NaAu3TiS4 [P-43m, no. 215] was studied in r2SCAN, where its average electron effective mass equals 0.23 m0. Within r2SCAN, Lu4CNO2 [I4/mmm, no. 139] is found to have a volume per atom of 13.3 Å³ per atom. Within r2SCAN, Heusler MnFe2Ga (remark: not the ground state) is found to have an a-axis lattice constant of 5.834 Å, a density ρ of 7.907 g cm⁻³ and an avg. NN distance r_NN of 2.526 Å. Within HSE06, InBiS2 [P2/c, no. 13] (remark: doubtful: it includes the strain energy of another functional's geometry) is found to have a formation energy per atom of -0.46 eV per atom. Y2ScAl6 [P6/mmm] was studied in HSE06, where its volume per atom equals 20.0 Å³ per atom. Within MS-PBEl, Ag3SeF2 [Immm] (remark: doubtful: it includes the strain energy of another functional's geometry) is found to have a formation energy per atom of -0.60 eV per atom. Within MACE-MPA-0 (machine-learned potential), HfSnO4 [C2/c, no. 15] (+1.5% biaxial strain in the (100) plane) is found to have an E_strained − E_unstrained of 5.639 meV/atom and an average in-plane normal stress (+ tensile, − compressive) of 4.987 GPa. Within r2SCAN, orthorhombic ruthenium diboride (+0.5% biaxial strain in the (010) plane) is found to have a distance from Ru to its farthest first-shell neighbor of 2.285 Å and a strain perpendicular to the (010) plane of -0.298 %. Within PET-OMat-S (machine-learned potential), CoNi3Ga4Ge4 [I-42m, no. 121] (-3.6% uniaxial strain along [110], other dimensions held) (remark: without LO-TO splitting) is found to have a maximum zone-center phonon frequency (no LO-TO splitting) of 274 cm^-1. chalcopyrite silver gallium ditelluride was studied in r2SCAN, where its min. optical phonon freq. at Γ (imag. as negative) equals 30.31 cm^-1. fluorite-type PtSn2 [Fm-3m, no. 225] was studied in PBEsol, where its formation energy per atom equals -0.49 eV per atom. Within LDA, ZrRuCl6 [P31m, no. 157] is found to have a formation energy per atom of -1.51 eV per atom. Within PBEsol, Fe2IrAl3 [P4/mmm] is found to have a calculated E_gap of 0.00 eV. Hf2Cr3Mn [R-3m, no. 166] was studied in AM05, where its min. optical phonon freq. at Γ (imag. as negative) equals 162.2 cm^-1. Within r2SCAN, La3LuAu4O4 [I4mm, no. 107] is found to have a volume per atom of 19.7 Å³ per atom. Within PBEsol, Tl2In2Br5Cl [P1] is found to have a static k value of 14.8. Ti5TaAu2 [P-4m2] was studied in LDA, where its density of states within about 0.2 eV of the Fermi energy equals 0.763 states/eV per atom. gadolinium indate (GdInO3) [R-3c, no. 167] was studied in MACE-MPA-0 (machine-learned potential) (remark: without LO-TO splitting), where its maximum zone-center phonon frequency (no LO-TO splitting) equals 609 cm^-1. When GdInO3 (P63cm) is measured, the highest zone-centre phonon is 607 cm⁻¹ (powder, Raman scattering). Y2Br4ICl [Cm] was studied in rVV10, where its bulk modulus K equals 14 GPa. Within MACE-MPA-0 (machine-learned potential), Cs2AgCl7 [I4/mmm, no. 139] (+1.6% uniaxial strain along [001]) is found to have an E_strained − E_unstrained of 1.072 meV/atom and a uniaxial stress (tension positive) of 0.608 GPa. Within PET-OMAD-S (machine-learned potential), ordered PbSe0.5Te0.5 [C2/m, no. 12] is found to have a formation energy per atom of -0.44 eV per atom. Within PBEsol, In2GaAlN4 [R3m, no. 160] is found to have a calculated E_gap of 0.49 eV. Within r2SCAN, Ca3Mg [P-6m2, no. 187] (remark: doubtful) is found to have a mean Fermi speed of 3.327 10⁵ m/s. Within PBEsol, Li2BaI4 [C2/m, no. 12] (remark: doubtful: two programs disagree under PBEsol) is found to have a volume per atom of 39.7 Å³ per atom. MgZnO2 [Pmmn] (-1.5% biaxial strain in the (100) plane) was studied in B1WC, where its calculated minimum direct energy gap equals 4.708 eV. In the lab, MgZnO2 (alloy, P63mc) shows a band gap of 4.5 eV (film). RhIn6 [P4/mmm] was studied in PBEsol, where its bulk modulus K equals 60 GPa. Ag2Zn2AlGaTe6 [P1, no. 1] was studied in PET-MAD-S 1.6 (machine-learned potential), where its volume per atom equals 30.1 Å³ per atom. Within HSE06, RuIr7 [Fm-3m, no. 225] (remark: without LO-TO splitting) is found to have a maximum zone-center phonon frequency (no LO-TO splitting) of 211 cm^-1. Within HISS, PbTiF6 [Fm-3m, no. 225] (+3% uniaxial strain along [001], other dimensions held) is found to have a calculated minimum direct energy gap of 6.216 eV. TiTaNb [P3m1, no. 156] was studied in PBEsol+SOC, where its density of states within about 0.2 eV of the Fermi energy equals 1.470 states/eV per atom and its mean Fermi speed equals 2.773 10⁵ m/s. Within PBEsol, ZrPd5As [P4/mmm, no. 123] (remark: without LO-TO splitting) is found to have a maximum zone-center phonon frequency (no LO-TO splitting) of 232 cm^-1. zinc orthosilicate (Zn2SiO4) [Fd-3m, no. 227] was studied in PBEsol+U+SOC (remark: without LO-TO splitting), where its maximum zone-center phonon frequency (no LO-TO splitting) equals 807 cm^-1.